{"formula": "In4Ga2P3Sb3", "sg": "Cm", "case": "+1.6% biaxial strain in the (001) plane, other dimensions held", "xc": "PBEsol", "E_strained − E_unstrained [meV atom⁻¹]": 5.235, "average in-plane stress (tensile positive) [GPa]": 1.886}
{"formula": "GeBiSbTe4", "sg": "R-3m", "case": "at 8 GPa", "xc": "LDA", "mean atomic volume [Å³ per atom]": 26.8}
{"formula": "In3Al3Sb3PAs2", "sg": "Cm", "xc": "PBE", "remark": "doubtful: so small a gap may close between the k-points", "calculated bandgap energy [eV]": 0.03}
{"formula": "GaSe", "sg": "Fm-3m", "xc": "rVV10", "remark": "doubtful: it includes the strain energy of another functional's geometry", "formation enthalpy [eV per atom]": -0.36, "measured": "GaSe (phase not stated): formation enthalpy = -145 kJ/mol (single crystal, 298.15 K, combustion and synthesis calorimetry)"}
{"formula": "ZrTa3Si8", "sg": "Cm", "xc": "SevenNet-l3i5 (machine-learned potential)", "remark": "without LO-TO splitting", "top zone-centre optical mode [cm^-1]": 419}
{"formula": "copper indium oxide", "sg": "P4mm", "xc": "MACE-MPA-0 (machine-learned potential)", "formation enthalpy [eV per atom]": -0.88}
{"formula": "SrCaSn2O6", "sg": "I-42m", "xc": "PBE", "mass per unit volume [g cm⁻³]": 5.746, "⟨d_NN⟩ [Å]": 2.167, "a-axis length [Å]": 5.674, "unit-cell edge length c [Å]": 8.279, "average distance from the Sn site to its 6 nearest neighbors [Å]": 2.076}
{"formula": "BaSrTi2O6", "sg": "Fm-3m", "case": "-3% uniaxial strain along [111]", "xc": "CHGNet 0.3.0 (machine-learned potential)", "mean atomic volume [Å³ per atom]": 12.5}
{"formula": "zirconium digermanide", "sg": "Fddd", "xc": "PBEsol", "mean atomic volume [Å³ per atom]": 17.6, "measured": "ZrGe2 (Cmcm): volume = 17.78 Å³/atom (diffraction)"}
{"formula": "Li6NBr3", "sg": "Fm-3m", "case": "at 8 GPa", "xc": "SevenNet-0 (machine-learned potential)", "remark": "without LO-TO splitting", "top zone-centre optical mode [cm^-1]": 734}
{"formula": "Sc3BN4", "sg": "Pm", "xc": "PBE0", "calculated bandgap energy [eV]": 2.27}
{"formula": "In3NSb2", "sg": "Immm", "case": "at 3 GPa", "xc": "PBE+D3(BJ)", "a-axis length [Å]": 3.245, "cell length b [Å]": 5.360, "unit-cell edge length c [Å]": 14.77, "mass per unit volume [g cm⁻³]": 7.783, "⟨d_NN⟩ [Å]": 2.556, "shortest In nearest-neighbour distance [Å]": 2.278}
{"formula": "GeSi2N4", "sg": "Pm", "case": "-3% uniaxial strain parallel to [010]", "xc": "PBEsol", "axial stress under uniaxial loading (tensile positive) [GPa]": -14.56}
{"formula": "α-PbO2-type germanium(IV) oxide", "sg": "Pbcn", "xc": "PBEsol", "mean atomic volume [Å³ per atom]": 9.2, "measured": "GeO2 (P42/mnm): volume = 9.26 Å³/atom (diffraction)"}
{"formula": "SnGeSb4Te8", "case": "atomically thin sheet, in-plane ε_xx = ε_yy = +1%", "xc": "PBEsol", "hole effective mass m_h* harmonically averaged over directions [m_0]": 0.365, "E_strained − E_unstrained [meV atom⁻¹]": 1.204, "average in-plane stress σ_2D (+ tensile, − compressive) [N/m]": 1.047}
{"formula": "Ag7In3", "sg": "P3m1", "xc": "PBE", "density of states within about 0.2 eV of the Fermi energy [states/eV per atom]": 0.347}